Computed values

| Crystal | Symmetry | Theory | Result | observed |
|---|---|---|---|---|
| CaMnHf2Se6 | Cmc21 | r²SCAN | calculated Eg (direct) 0.70 eV | - |
| La8Zr5Tc3O28 | R-3m | HSE | calculated Eg (direct) 3.14 eV | - |
| Cr4Ti5Si3O20 | P1 | r²SCAN+U | calculated Eg (direct) 1.41 eV | - |
| Cu2Hg2O5 | P1 | r²SCAN+rVV10 | calculated Eg (direct) 0.22 eV | - |
| GeSe | Pmn21 | HSE | calculated Eg (direct) 0.85 eV; calculated band gap including spin-orbit coupling 0.75 eV | GeSe (Pnma): smallest direct gap = 1.15 eV (single crystal, room-temperature absorption), band gap = 1.08 eV (indirect) |
| La2Si2O7 | Pnma | HSE | calculated Eg (direct) 6.80 eV; mass per unit volume 4.59 g cm⁻³; energy relative to competing phases 10 meV per atom | La2Si2O7 (type G (pseudo-orthorhombic, P21/n), P21/c): density = 4.71 g/cm³ (powder, X-ray density) |
| CoPtGa2O6 | C2/c | r²SCAN+U | calculated Eg (direct) 1.83 eV | - |
| Zn7Be5Si6O24 | P1 | HSE | calculated Eg (direct) 5.64 eV; energy relative to competing phases 36 meV per atom | - |